At the r2SCAN level, Cd4S3Te (P3m1) (remark: without LO-TO splitting) shows a highest zone-center phonon frequency of 290 cm⁻¹.
At the HSE06@PBE level, Bi5SbSe4Te5 (P3m1, #156) shows a theoretical smallest direct gap of 0.746 eV.
At the PBE level, CdZn2SnSe2Te2 (Cmm2) shows a volume of 31.1 Å³ per atom.
According to LDA, Pb2HfTaO6 (P4/mmm, #123) has a density of states within about 0.2 eV of the Fermi level of 0.332 states/eV per atom.
At the EAM (force field) level, WMo2 (P-3m1) (+2.4% biaxial strain in the (0001) plane) shows a lowest optical phonon at the zone centre (negative if imaginary) of 150.1 cm⁻¹.
According to PBE, Mn2Pt3Si2 (Pbam, #55) has a largest spin moment on one atom of 3.790 μB.
According to PBE, MnPb (P213, #198) (remark: not the ground state) has a density of states within about 0.2 eV of the Fermi level of 0.952 states/eV per atom, a spin polarisation near the Fermi level of -45.31 % and a largest spin moment on one atom of 3.648 μB.
As measured, unstrained ZnS (F-43m) has a volume of 20.51 Å³/atom (diffraction). At the PBEsol level, cubic ZnS (-2% biaxial strain in the (001) plane) shows a volume of 19.1 Å³ per atom.